Task: estimate the GW (G0W0 from PBE) result for AsCl3 (R-3) (under an applied pressure of 8 GPa).
Answer: calculated band-gap energy 4.56 eV

Experiment gives KSnAs (P63mc) an optical gap of 0.65 eV (from a Tauc plot for an indirect gap, at an unstated temperature, by diffuse reflectance).
Task: estimate the HSE06@PBE result for KSnAs (P63mc).
Answer: calculated band-gap energy 0.66 eV

Q: What does HSE06 give for K2PdZn2Cl8 (C2/m)?
A: The calculated band-gap energy is 3.37 eV.

Task: estimate the PBEsol result for TiTa7 (P4/mmm) (-1% axial strain in the [001] direction).
Answer: calculated band-gap energy 0.00 eV

Task: estimate the BLYP result for MnCoFe2Ni2 (P2/m).
Answer: calculated band-gap energy 0.00 eV

Q: What does HSE06 give for Cu2InSeS2 (Cc)?
A: The calculated band-gap energy is 0.00 eV.

Task: estimate the r²SCAN result for Cd4MgHgSe4Te2 (Pmm2) (under an applied pressure of 1.5 GPa).
Answer: calculated band-gap energy 0.81 eV

Task: estimate the PBEsol result for Rb2AgCoCl6 (P-3m1).
Answer: calculated band-gap energy 0.77 eV

Q: What does HSE06 give for MnSTe (P-6m2) (remark: not the ground state)?
A: The calculated band-gap energy is 0.00 eV.

Q: What does PBEsol give for MnSn2 (I4/mcm) (+2.4% axial strain in the [001] direction)?
A: The calculated band-gap energy is 0.00 eV.

Task: estimate the HSE06 result for Ti2W2Co2NiPt (Cmmm) (biaxially strained by -1% in the (001) plane).
Answer: calculated band-gap energy 0.00 eV

Measurements on BaSrTi2O6 (alloy, Pm-3m) find a band gap of 3.46 eV (film, optical absorption edge).
Task: estimate the HSEsol result for BaSrTi2O6 (Pmm2).
Answer: calculated band-gap energy 3.25 eV

Q: What does HSE06 give for Sc5SbBi4 (I4/m)?
A: The calculated band-gap energy is 0.00 eV.

Task: estimate the PBEsol result for Cr3WTi2C6 (C2/m) (-4.5% axial strain in the [010] direction).
Answer: calculated band-gap energy 0.00 eV

Q: What does HSE06@PBE give for GeBi2Sb2Te7 (P-3m1)?
A: The calculated band-gap energy is 0.52 eV.

Q: What does rev-vdW-DF2 give for KH2I (P21/m)?
A: The calculated band-gap energy is 4.33 eV.

Q: What does r²SCAN give for ordered AlSb0.5P0.5 (I-42d)?
A: The calculated band-gap energy is 1.03 eV.

Experimentally, CoPt (P4/mmm) at ambient pressure has a band gap of 0 eV (metallic, no gap).
Q: What does LDA (VWN) give for CoPt (Pmma) (under an applied pressure of 20 GPa)?
A: The calculated band-gap energy is 0.00 eV.

Task: estimate the WC result for TaAs2 (C2/m) (biaxially strained by -2% in the (001) plane).
Answer: calculated band-gap energy 0.00 eV

Task: estimate the r²SCAN result for GdOF (Cmme).
Answer: calculated band-gap energy 3.12 eV

Q: What does HSE06 give for Hf2ZrCo (Cmc21) (-2.4% axial strain in the [100] direction)?
A: The calculated band-gap energy is 0.00 eV.

Task: estimate the HSE06 result for K2CuAuCl6 (I4/mmm) (biaxially strained by +1.5% in the (001) plane).
Answer: calculated band-gap energy 1.31 eV

Q: What does optB86b-vdW give for B2 PuSe?
A: The calculated band-gap energy is 0.00 eV.

Task: estimate the SG4 result for Nb2Ru5Co (Pmmm).
Answer: calculated band-gap energy 0.00 eV